Calculated properties

BaCaTi2O6 in I4mm, on the lattice of BaSrTi2O6 by optB86b-vdW (remark: doubtful) => directionally averaged hole effective mass (harmonic mean) 1.296 mₑ
Cu7GeO8 in Cm by rev-vdW-DF2 => avg. 1NN shell distance (Cu site) 2.069 Å
rhombohedral InAg3Au in #160, +3% biaxial strain in the (0001) plane, other dimensions held by PET-OMAD-S (machine-learned potential) => strain energy per atom 18.53 meV per atom, mean in-plane stress σ∥ (positive = tensile) 5.213 GPa
rhombohedral bismuth(III) telluride (Bi2Te3) in #166, -1.2% biaxial strain in the (0001) plane by GFN1-xTB (tight binding) => atomic volume 30.0 Å^3/atom [experiment: unstrained Bi2Te3 (R-3m): volume = 33.95 Å³/atom (diffraction)]